Simulation summary

DFT-PBE predicts that Ga5P2As3 (space group I-4m2) (uniaxial strain ε = +1% along [100]) has a cell volume per atom of 23 Å³ per atom.
DFT (r2SCAN) gives silicon (Si) (space group Pm-3m) (P = 5 GPa) a cell volume per atom of 15 Å³ per atom. In the lab, Si (Fd-3m) at ambient pressure shows a volume of 20.02 Å³/atom (diffraction).
Tersoff (force field) gives high quartz (silica) a cell volume per atom of 14 Å³ per atom. In the lab, SiO2 (P6222) shows a volume of 13.23 Å³/atom (diffraction).
SevenNet-0 (machine-learned potential) predicts that Cu2Zn3O5 (space group R3m) has a cell volume per atom of 12 Å³ per atom.
DFT-PBEsol gives palladium (Pd) a cell volume per atom of 15 Å³ per atom. Experiment gives it a volume of 14.71 Å³/atom (diffraction).
DFT-PBE predicts that L21 SnRh2Cu has a cell volume per atom of 15 Å³ per atom. When it is measured, the volume is 14.51 Å³/atom (diffraction).
DFT-PBEsol predicts that LaHO2 (space group P21/m) has a cell volume per atom of 13 Å³ per atom.
DFT-PBE gives SnSi2O6 (space group C2) a cell volume per atom of 14 Å³ per atom.